Calculated properties

Formula; Space group; Theory; Result; experimental value
Ag8InMg2; Imm2, No. 44; r²SCAN; "ε2^inter(3 eV) 5.7; ε2^inter(5 eV) 3.2"; -
AsCu2La2O2Te; P4mm, No. 99; r²SCAN; ρλ figure of merit along the worst transport axis 816 ×10⁻¹⁶ Ω m²; -
C12H16F6N2O4V2; P-1, No. 2; r2SCAN+rVV10; "DOS effective mass md* of the conduction band 10 m0; CB effective density of states at 300 K 8.2e+20 cm⁻³; energy separation to the next conduction band of the same spin 0.00 eV; density of states effective mass of holes 27 m0; Nv at 300 K 3.4e+21 cm⁻³; energy separation to the next valence band of the same spin 0.00 eV"; -
CeGdO2Os2P2; P4mm, No. 99; r²SCAN; "absolute value of the spin moment μS at the Ce site (SOC included) 0.64 μ_B; absolute value of the spin moment μS at the Gd site (SOC included) 6.82 μ_B; total spin magnetic moment with spin-orbit coupling 6.32 μB per formula unit"; -
CdC2O2N2H6I2; P-1, No. 2; r2SCAN+rVV10 shifted to the HSE06 gap; "refractive index at 589 nm at 34° to the c axis 1.82; refractive index at 589 nm at 56° to the c axis 1.85; principal refractive index at 589 nm (43° from b) 1.94"; -
Bi4Si3O12; I-43d; HSE; calculated energy gap 5.33 eV; optical gap 4.35 eV (single crystal, transmission cut-off wavelength)
FeCm4OS6; P63mc, No. 186; r²SCAN; "absolute value of the spin moment μS at the Fe site (SOC included) 3.37 μ_B; magnitude of the Cm spin magnetic moment with spin-orbit coupling 6.17 μ_B; total spin magnetic moment with spin-orbit coupling 2.84 μB per formula unit"; -
B2CoCr2; Immm, No. 71; r²SCAN; "L* (CIELAB colour) 82; a* (CIELAB colour) -1; yellowness (b*) 7; C* 7"; -
K3La3Se8Zr; R-3m, No. 166; r²SCAN; r2SCAN band gap without spin-orbit coupling 2.05 eV; -
I6NaTi2; C2, No. 5; r2SCAN+U+rVV10 shifted to the HSE06 gap; "static index of refraction (electronic only) 2.29; ion-clamped dielectric constant 5.23; refractive index at 589 nm 2.28; Δn (long-wavelength limit) 0.267; birefringence value (Δn) at λ = 589 nm 0.093; threshold energy for direct absorption of 1 per micrometer 1.09 eV"; -
Ag3Cd2Sr; P6/mmm, No. 191; r²SCAN; "Vzz(Sr) 3.83 ×10²¹ V/m²; Sr-site field-gradient asymmetry parameter 0.00; magnitude of e²qQ/h at the Sr site 28.3 MHz; highest zero-field quadrupole resonance frequency of the Sr nuclei 4.71 MHz; Vzz(Ag) 7.77 ×10²¹ V/m²; Ag-site field-gradient asymmetry parameter 0.27"; -
Ca2Ni9Ga; Cmmm; r²SCAN; "magnitude of e²qQ/h at the Ga site 38.2 MHz; highest zero-field quadrupole resonance frequency of the Ga nuclei 20.8 MHz"; -
C7H6N2O3S2; C2/c; r2SCAN+rVV10; "occupation n_2p per C atom 2.7; centre of gravity of the occupied C 2p states with respect to the top of the valence band -5.22 eV; occupation n_1s per H atom 0.6; centre of gravity of the occupied H 1s states with respect to the top of the valence band -7.07 eV; occupation n_2p per O atom 4.9; centre of gravity of the occupied O 2p states with respect to the top of the valence band -3.17 eV"; -
Sc2Te4Zr; C2/m, No. 12; r2SCAN+rVV10; "occupation n_3d per Sc atom 1.8; EF-referenced center of mass of the occupied Sc 3d partial DOS -2.76 eV; occupation n_4d per Zr atom 3.1; EF-referenced center of mass of the occupied Zr 4d partial DOS -2.83 eV; occupation n_5s per Te atom 1.7; EF-referenced center of mass of the occupied Te 5s partial DOS -11.89 eV"; -
C6H12CuN2O4; P21/c, No. 14; r2SCAN+rVV10; "DOS effective mass md* of the conduction band 19 m0; CB effective density of states at 300 K 2.1e+21 cm⁻³; energy separation to the next conduction band of the same spin 2.45 eV; effective mass of a hole (m*h) 15 m0; density of states effective mass of holes 13 m0; Nv at 300 K 1.2e+21 cm⁻³"; -
AlF6Y; Fm-3m, No. 225; r²SCAN; "mean Bader basin volume V_Bader of Y 12.5 Å³; mean Bader basin volume V_Bader of Al 3.0 Å³; mean Bader basin volume V_Bader of F 16.3 Å³"; -